DFT (r2SCAN) gives ScB3O6 [Ibam] an incompressibility of 166 GPa. r2SCAN+U+rVV10 gives neodymium copper oxide (Nd4Cu2O7) [C2/m] an incompressibility of 131 GPa. Measurements on HfGeO4 (I41/a) find a bulk modulus of 242 GPa (high-pressure angle-dispersive powder X-ray diffraction). DFT (r2SCAN) predicts that hafnium germanate (HfGeO4) [I4_1/amd] has an incompressibility of 222 GPa. As measured, ZnSiO3 (C2/c) has a bulk modulus of 75 GPa (clinopyroxene HT-C2/c). DFT (r2SCAN) gives clinopyroxene ZnSiO3 [C2/c] an incompressibility of 87 GPa. DFT (r2SCAN) predicts that AgAuO2 [P21/c] has an incompressibility of 79 GPa. DFT (r2SCAN) predicts that Zr6ON [R32] has an incompressibility of 139 GPa. DFT (r2SCAN) predicts that Hf3Al2 intermetallic [P4_2/mnm] has an incompressibility of 122 GPa. r2SCAN+rVV10 gives BaCuSn2 intermetallic [Cmcm] an incompressibility of 54 GPa. DFT (r2SCAN) gives Ti3CN2 [Immm] an incompressibility of 286 GPa. r2SCAN+rVV10 gives sodium hexahydroxyplatinate (Na2Pt(OH)6) [P-3] an incompressibility of 39 GPa. DFT (r2SCAN) gives LiCdPO4 [Pna21] an incompressibility of 78 GPa. r2SCAN+U predicts that calcium titanium oxide (Ca3Ti5O12) [R-3c] has an incompressibility of 123 GPa. DFT (r2SCAN) predicts that MnPt12In3 intermetallic [Im-3m] has an incompressibility of 220 GPa. DFT (r2SCAN) gives Fe3Ni12Zn intermetallic [P4/mmm] an incompressibility of 206 GPa. DFT (r2SCAN) gives Mn2FeGa3 intermetallic [Cmce] an incompressibility of 113 GPa. r2SCAN+rVV10 predicts that silver magnesium gallium telluride (AgMg2GaTe4) [Pmn2_1] has an incompressibility of 43 GPa. DFT (r2SCAN) predicts that B2 Mg0.5Hg0.5 has an incompressibility of 56 GPa. DFT (r2SCAN) gives yttrium rhenium oxide (Y5Re2O12) [C2/m] an incompressibility of 176 GPa. r2SCAN+U predicts that rubidium chromium oxide (Rb2CrO3) [C2/c] has an incompressibility of 56 GPa. DFT (r2SCAN) predicts that strontium thorium oxide (Sr2ThO4) [Pbam] has an incompressibility of 100 GPa. DFT (r2SCAN) gives NdFe6Ga6 intermetallic [Immm] an incompressibility of 111 GPa. r2SCAN+U predicts that V2SiO4 [Fd-3m] has an incompressibility of 204 GPa. r2SCAN+rVV10 predicts that calcium metaborate-I has an incompressibility of 88 GPa. r2SCAN+rVV10 gives Y3SbTe2 [Immm] an incompressibility of 66 GPa.